Simulation summary

Be₂KLiSb₂ [P-3m1]; r2SCAN; calculated band gap 1.3 eV
wurtzite MgSe [P63mc]; r2SCAN; calculated band gap 3.4 eV; vs observed: MgSe (zincblende, F-43m): band gap = 4.0 eV
CuIrNbW [Pmm2]; HISS; calculated band gap 0.0 eV
Cu₂Mo [I4/mmm], using the NbCu₂ cell parameters; LDA; calculated band gap 0.0 eV
GeMg₂Se₄ [Fd-3m], under 1.5 GPa; HSE06; calculated band gap 0.2 eV; vs observed: GeMg2Se4 (orthorhombic, Pnma) at ambient pressure: band gap = 2.02 eV (single crystal)
MgZnTe2 [P-4m2], +2.4% uniaxial strain along [001]; HSE06; calculated band gap 2.4 eV
tetragonal IrV, (100) in-plane biaxial strain of -0.5%; HSE06; calculated band gap 0.0 eV
Cd₅CoLa [P4/mmm]; HSE06; calculated band gap 0.0 eV
Ag₂PdSn₄ [R-3m], using the PdCu₂Sn₄ cell parameters; r2SCAN; calculated band gap 0.0 eV
ZrTa3Si4Te4 [I4mm]; HSE12s; calculated band gap 0.0 eV
RuTaW₂ [C2/m]; HSE06; calculated band gap 0.0 eV
cubic Laves phase Co₂Ti, (110) in-plane biaxial strain of +3%; HSE12; calculated band gap 0.0 eV
Cd₂S₃SeZn₂ [P1]; DD-r2SCANH; calculated band gap 2.6 eV
CdMg₃Se₄ [Cmmm]; LDA (VWN); calculated band gap 0.6 eV
BiSc₃SeTe₅ [Cm], (100) in-plane biaxial strain of +2%; HSE06; calculated band gap 1.3 eV
wurtzite GaP [P6₃mc], uniaxial [11-20] strain of +1.6%; DD-RSH-CAM; calculated band gap 2.0 eV; vs observed: GaP (P63mc): band gap = 2.19 eV (nanostructure, film, 10 K, photoluminescence excitation)